{"formula": "BeCuAlSe3", "sg": "Cm", "xc": "PBEsol", "mean atomic volume [Å³ per atom]": 20}
{"formula": "cubic barium fluoride", "sg": "Fm-3m", "xc": "r2SCAN-L", "mean atomic volume [Å³ per atom]": 20, "measured": "volume 19.86 Å³/atom (diffraction)"}
{"formula": "Mg3ZnTe4", "sg": "Cm", "xc": "MACE-MPA-0+D3(BJ) (machine-learned potential)", "mean atomic volume [Å³ per atom]": 32}
{"formula": "In4NAs3", "sg": "R3m", "case": "-1.6% biaxial strain in the (0001) plane", "xc": "HSE06", "mean atomic volume [Å³ per atom]": 24}
{"formula": "Y2In2Se3S3", "sg": "Cm", "xc": "BEEF-vdW", "mean atomic volume [Å³ per atom]": 29}
{"formula": "zinc-blende indium(III) nitride", "case": "-4.5% biaxial strain in the (110) plane", "xc": "PBEsol", "mean atomic volume [Å³ per atom]": 15, "measured": "unstrained InN (P63mc): volume 15.39 Å³/atom (diffraction)"}
{"formula": "ZrRuFeSi", "sg": "Imm2", "xc": "HISS", "mean atomic volume [Å³ per atom]": 14}
{"formula": "aluminium arsenate", "sg": "I-4", "xc": "PBEsol", "mean atomic volume [Å³ per atom]": 16, "measured": "AlAsO4 (P3121): volume 13.61 Å³/atom (173 K, diffraction)"}
{"formula": "ZrCoBi", "sg": "F-43m", "case": "+2% uniaxial strain along [110]", "xc": "r²SCAN", "mean atomic volume [Å³ per atom]": 20}
{"formula": "4H-ZnS", "sg": "P63mc", "case": "-0.8% uniaxial strain along [0001]", "xc": "PBEsol", "mean atomic volume [Å³ per atom]": 19, "measured": "unstrained ZnS (4-layer polytype, P63mc): volume 19.81 Å³/atom (diffraction)"}
{"formula": "SrCa2NSb", "sg": "P4/mmm", "xc": "GAM", "mean atomic volume [Å³ per atom]": 26}
{"formula": "MnSnBr6", "sg": "R-3", "xc": "PBEsol", "mean atomic volume [Å³ per atom]": 28}
{"formula": "LaTi2PdAu", "sg": "I4mm", "xc": "HSE06", "mean atomic volume [Å³ per atom]": 21}
{"formula": "VGeS4", "sg": "I4_1md", "xc": "HSE06", "mean atomic volume [Å³ per atom]": 19}
{"formula": "tetragonal BaO2", "sg": "I4/mmm", "xc": "r²SCAN", "mean atomic volume [Å³ per atom]": 17, "measured": "volume 16.52 Å³/atom (diffraction)"}
{"formula": "V2AuC", "sg": "R3m", "xc": "PBEsol", "mean atomic volume [Å³ per atom]": 12}
{"formula": "BaZnGa2Si", "sg": "I-4m2", "xc": "PBEsol", "mean atomic volume [Å³ per atom]": 21}
{"formula": "Ti3NbAl2C2", "sg": "P3m1", "xc": "PET-OMat-S (machine-learned potential)", "mean atomic volume [Å³ per atom]": 14}
{"formula": "BiSBr", "sg": "P21/m", "case": "-0.8% biaxial strain in the (100) plane", "xc": "r2SCAN+D3(BJ)", "mean atomic volume [Å³ per atom]": 30, "measured": "unstrained BiSBr (Pnma): volume 26.00 Å³/atom (diffraction)"}
{"formula": "palladium", "case": "+1.5% biaxial strain in the (111) plane", "xc": "TPSS", "mean atomic volume [Å³ per atom]": 15, "measured": "unstrained Pd (Fm-3m): volume 14.71 Å³/atom (diffraction)"}
{"formula": "LaAu2Si2", "sg": "I4/mmm", "xc": "TM", "mean atomic volume [Å³ per atom]": 19, "measured": "volume 19.15 Å³/atom (diffraction)"}
{"formula": "HfZrSe3Te", "sg": "P3m1", "xc": "r2SCAN+rVV10", "mean atomic volume [Å³ per atom]": 27}
{"formula": "CaLaCd2", "sg": "Fm-3m", "xc": "SevenNet-0 (machine-learned potential)", "mean atomic volume [Å³ per atom]": 30}
{"formula": "YMn2Hg", "sg": "R3m", "xc": "PBEsol", "remark": "doubtful", "mean atomic volume [Å³ per atom]": 19}